kesterite-type Cu<sub>2</sub>Se<sub>4</sub>SnZn was studied in r²SCAN, where its average volume per atom equals 23.1 A^3/atom. As measured, Cu2Se4SnZn (I-42m) has a volume of 22.93 Å³/atom (diffraction).